First-principles data

Within r2SCANh, tetragonal indium monoxide (I4/mmm, No. 139) is found to have a volume of 18.0 Å³ per atom.
Within r2SCANh, Pb3Zn3(TeO6)(PO4)2 (P321) is found to have a volume of 13.7 Å³ per atom. In the lab, Pb3Zn3(TeO6)(PO4)2 (P321) shows a volume of 13.74 Å³/atom (293 K, diffraction).
orthorhombic Fe₆SiB₂ (Immm, No. 71) was studied in r2SCAN, where its volume equals 10.0 Å³ per atom.
Zr4NbTe4 (I4/m) was studied in r2SCAN, where its volume equals 24.9 Å³ per atom.
CaB4O7 (Pmn21) was studied in HSE06, where its volume equals 8.1 Å³ per atom.
Within r2SCAN, Ag2HgGeS4 (Pc) is found to have a volume of 23.2 Å³ per atom.
Hf2V2C3 (C2/m) was studied in r2SCAN, where its volume equals 12.1 Å³ per atom.
β-germanium nitride (P6₃/m, No. 176) was studied in r2SCAN, where its volume equals 12.4 Å³ per atom.
tetragonal sodium aluminum selenide NaAlSe₂ (I4/mcm, No. 140) was studied in r2SCAN, where its volume equals 23.0 Å³ per atom. In experiments on NaAlSe2 (C2/c), the volume is 24.88 Å³/atom (diffraction).
triclinic SrCaAl₂Si₂N₆ (P1, No. 1) was studied in rev-vdW-DF2, where its volume equals 12.1 Å³ per atom.
orthorhombic Mn-Fe compound Mn₃Fe₅ (Cmmm, No. 65) was studied in r2SCAN, where its volume equals 12.3 Å³ per atom.
tetragonal niobium osmium hydride Nb₂OsH₂ (I4/mmm, No. 139) was studied in r2SCAN, where its volume equals 11.1 Å³ per atom.